| Compound | Space group | Case | Functional | Result | experiment |
|---|---|---|---|---|---|
| monoclinic niobium(IV) telluride | - | - | r²SCAN | a 15.06 angstrom; b 3.694 angstrom; unit-cell parameter c 9.605 angstrom; calculated density 6.987 g/cm3; average nearest-neighbour interatomic distance 2.750 angstrom; lattice parameter β (conventional cell) 111.7 degrees | a = 19.39, b = 3.64, c = 9.38 Å (powder, X-ray diffraction, on the paper's own axes), density = 7.6 g/cm³ |
| CHF3 | P63 | at 8 GPa | HSE06+D3 | a 4.798 angstrom; unit-cell parameter c 4.367 angstrom; calculated density 2.671 g/cm3; average nearest-neighbour interatomic distance 1.233 angstrom | - |
| Y5Ti3N8 | R-3m | - | r²SCAN | a 6.541 angstrom; unit-cell parameter c 16.13 angstrom; calculated density 5.838 g/cm3; average nearest-neighbour interatomic distance 2.266 angstrom; minimum first-shell distance around Y 2.322 angstrom; distance from yttrium to the furthest atom in its first coordination sphere 2.427 angstrom | - |
| Rh₅TlAl₄ | P4/mmm, #123 | - | r²SCAN | a 2.977 angstrom; unit-cell parameter c 15.96 angstrom; calculated density 9.709 g/cm3; average nearest-neighbour interatomic distance 2.590 angstrom; minimum first-shell distance around Tl 2.941 angstrom; distance from thallium to the furthest atom in its first coordination sphere 2.977 angstrom | - |
| SnPbSeTe | I4̄m2, #119 | - | GGA-PBEsol | a 6.221 angstrom; unit-cell parameter c 12.38 angstrom; calculated density 7.380 g/cm3; average nearest-neighbour interatomic distance 3.017 angstrom | - |
| orthorhombic iron disilicide | - | (100) plane strained biaxially by -1.5% | HSE | a 9.854 angstrom; b 7.536 angstrom; unit-cell parameter c 7.612 angstrom; calculated density 5.265 g/cm3; average nearest-neighbour interatomic distance 2.272 angstrom; minimum first-shell distance around Si 2.267 angstrom | FeSi2 (beta, orthorhombic, Cmce): a = 9.877, b = 7.814, c = 7.83 Å (Cmce setting, powder XRD, on the paper's own axes); unstrained FeSi2 (β, Cmce): density = 4.93 g/cm³ (300 K) |
| C₁₂H₄F₄I₂O₂ | P1̄, #2 | - | r2SCAN+D3(BJ) | a 5.817 angstrom; b 6.088 angstrom; unit-cell parameter c 9.672 angstrom; calculated density 2.566 g/cm3; average nearest-neighbour interatomic distance 1.300 angstrom | a = 5.778, b = 6.354, c = 10.013 Å (single crystal, 296 K, single-crystal X-ray diffraction, on the paper's own axes) |
| MnFe₄Co₄Ni | P4mm, #99 | - | GGA-PBEsol | a 2.450 angstrom; unit-cell parameter c 17.54 angstrom; calculated density 9.035 g/cm3; average nearest-neighbour interatomic distance 2.435 angstrom; minimum first-shell distance around Ni 2.450 angstrom; distance from nickel to the furthest atom in its first coordination sphere 2.495 angstrom | - |
| Sr₃CoNbO₇ | Aea2, #41 | - | PBE+U | a 5.539 angstrom; b 5.538 angstrom; unit-cell parameter c 21.79 angstrom | - |
| BaZnBi₂ | I4/mmm, #139 | - | r²SCAN | a 4.635 angstrom; unit-cell parameter c 24.13 angstrom; calculated density 7.952 g/cm3; average nearest-neighbour interatomic distance 3.147 angstrom | a = 4.86, c = 21.99 Å (X-ray diffraction), density = 7.98 g/cm³ (SrZnBi2 type, single crystal, X-ray density, X-ray diffraction) |
| Be₂Zn₃S₅ | R3m, #160 | - | HSE | a 3.677 angstrom; unit-cell parameter c 45.36 angstrom; calculated density 3.512 g/cm3; average nearest-neighbour interatomic distance 2.208 angstrom; minimum first-shell distance around Be 2.083 angstrom; distance from beryllium to the furthest atom in its first coordination sphere 2.217 angstrom | - |
| TiNi₄Zn₂Ge | P4/mmm, #123 | ordered P4/mmm structure with 33% unlike-atom pairs | r²SCAN | a 4.068 angstrom; unit-cell parameter c 5.816 angstrom; calculated density 8.384 g/cm3; average nearest-neighbour interatomic distance 2.497 angstrom | - |